DFT results

HSE predicts that TiHfN2O (space group I4mm, No. 107) has a calculated minimum direct energy gap of 2.535 eV.
GGA-PBEsol predicts that TiW2B2 (space group P4/mbm, No. 127) (remark: without LO-TO splitting) has a highest Γ-point phonon frequency of 668 1/cm.
MS0 predicts that InAl2Y6Mg3 (space group Immm, No. 71) (applied [010]–[001] shear of +4.5%) has a DOS within ~0.4 eV of E_F of 0.551 states/eV per atom, a strain energy E_s of 10.04 meV/atom and a shear stress of 2.810 GPa.
HSE predicts that Zn4SeS2Te (space group Cm, No. 8) has a calculated band gap of 1.7 eV.
GGA-PBEsol predicts that RhInTe2 (space group R-3m, No. 166) has a B_0 of 34 GPa.
r²SCAN predicts that tribarium silicate (Ba3SiO5) (space group I4/mcm, No. 140) has a formation energy from the elements of -3.2 eV per atom.
r2SCAN+D3(BJ)-ATM gives Nb2Ti2SeS (space group Imma, No. 74) a volume per atom of 18 Å³/atom.
PET-MAD-S 1.6 (machine-learned potential) predicts that Ga4GeSb2Te (space group I-42m) has a lowest zone-centre optic mode frequency (negative when imaginary) of 62.05 1/cm, a directionally averaged lattice thermal conductivity κ_L at room temperature of 13.06 W m⁻¹ K⁻¹, a lattice contribution to the thermal conductivity normal to the c axis at room temperature of 13.40 W m⁻¹ K⁻¹, a c-axis κ_lat at room temperature of 12.38 W m⁻¹ K⁻¹ and an average lattice thermal conductivity of the isotopically pure crystal at room temperature of 13.32 W m⁻¹ K⁻¹.
In experiments on SiC (R3m), the volume is 10.33 Å³/atom (diffraction). Tersoff (force field) gives silicon carbide (SiC) (space group Imm2, No. 44) (remark: doubtful: it relaxed to a cell whose proportions differ from the given one's by over 8%) a volume per atom of 10 Å³/atom.
r²SCAN predicts that Zn4CdS4Se (space group Imm2, No. 44) has a lowest zone-centre optic mode frequency (negative when imaginary) of 50.29 1/cm, a directionally averaged lattice thermal conductivity κ_L at room temperature of 11.41 W m⁻¹ K⁻¹ and an average lattice thermal conductivity of the isotopically pure crystal at room temperature of 11.91 W m⁻¹ K⁻¹.
PET-MAD-S 1.6 (machine-learned potential) gives Al2ZnW (space group I-4m2, No. 119) (under 15 GPa) a lowest zone-centre optic mode frequency (negative when imaginary) of 169.5 1/cm.
GGA-PBEsol predicts that In6BiSb2Te2Se (space group C2/m) has a DOS within ~0.4 eV of E_F of 0.384 states/eV per atom, a shear modulus (VRH average) of 22.94 GPa, an E_Hill of 60.17 GPa, a highest Γ-point phonon frequency of the simulation cell of 144.5 1/cm, a Poisson's ratio ν_H in the Hill approximation of 0.312 and a longitudinal wave velocity of the polycrystalline aggregate of 3.381 km/s.
r²SCAN gives Li2KCsSe2 (space group P4mm, No. 99) a hole conductivity effective mass (directional harmonic mean) of 0.977 m₀.
r2SCAN-L gives LiLu2RuO6 (space group P21/c) a calculated band gap of 0.6 eV.
GGA-PBEsol gives BiLiOSe (space group P4/nmm, No. 129) (-1.5% isotropic strain within the (001) plane) a total (electronic + ionic) dielectric constant of 44.
SG4 gives InGa2Bi3 (space group I-4m2) a calculated band gap of 0.0 eV.
HSE predicts that Rh2LaSrN2 (space group P-4m2, No. 115) has a lowest zone-centre optic mode frequency (negative when imaginary) of 85.60 1/cm.
r²SCAN gives LuZrTaO6 (space group P42nm) (remark: without LO-TO splitting) a highest Γ-point phonon frequency of 822 1/cm.
GGA-PBEsol predicts that Ir2CuZn5 (space group I4/mmm) has a lowest zone-centre optic mode frequency (negative when imaginary) of 43.22 1/cm, a ρ_ph(300 K) in the ab plane of 17.64 micro-ohm cm, a phonon-limited resistivity along the c axis at room temperature of 12.00 micro-ohm cm, an electron-phonon coupling constant λ of 0.373 and an electron mean free path at room temperature of 8.089 nm.
r2SCAN+D3(BJ) gives GaInS2 (space group R3m, No. 160) a formation energy from the elements of -0.8 eV per atom.
HSE gives PtPdCd2H8 (space group C2/m, No. 12) (remark: without LO-TO splitting) a highest Γ-point phonon frequency of 2122 1/cm.
MACE-MPA-0 (machine-learned potential) predicts that Cu3CoTi4 (space group P4mm, No. 99) has a lowest zone-centre optic mode frequency (negative when imaginary) of 45.08 1/cm.
HSE gives Sn2BeMgP2As2 (space group P1, No. 1) a calculated band gap of 1.6 eV.
GGA-PBEsol gives FeVP (space group P6_3/mmc, No. 194) a theoretical density of 6.957 g/cc, a mean nearest-neighbour (NN) spacing of 2.332 Å, a unit-cell parameter a of 3.936 Å, a lattice parameter c of 4.903 Å and a P-site bond length averaged over the 11 nearest neighbours of 2.474 Å.
GGA-PBEsol predicts that Pt5Y (space group F-43m, No. 216) (fixed YAu5 cell) has a DOS within ~0.2 eV of E_F of 0.998 states/eV per atom.
HSE gives Ag2BaSi2 (space group I4/mmm, No. 139) (+2% isotropic strain within the (110) plane) (remark: without LO-TO splitting) a highest Γ-point phonon frequency of 356 1/cm.
LC-ωPBE+SOC gives Ag3K3P2 (space group R-3m, No. 166) a calculated minimum direct energy gap of 5.636 eV.
GGA-PBEsol predicts that ZnIn4P4S (space group R3m) has a volume per atom of 24 Å³/atom.
BEEF-vdW predicts that Ni2Nb (space group P6/mmm, No. 191) has a formation energy from the elements of -0.2 eV per atom.
GGA-PBEsol predicts that In6PAs2Sb3 (space group P3m1, No. 156) has a shear modulus (VRH average) of 22.51 GPa, an E_Hill of 58.58 GPa, a single-crystal elastic constant C11 of 82.26 GPa, a single-crystal elastic constant C12 of 34.76 GPa, a single-crystal elastic constant C13 of 28.71 GPa and a single-crystal elastic constant C33 of 92.51 GPa.
LDA predicts that Fe2Sr2OSe2F2 (space group I4/mmm, No. 139) (under 12 GPa) has a magnetic moment of 0.7 μB per atom.
PET-OMat-S (machine-learned potential) gives Si3As4 (space group P6_3/m, No. 176) a lowest zone-centre optic mode frequency (negative when imaginary) of -86.69 1/cm.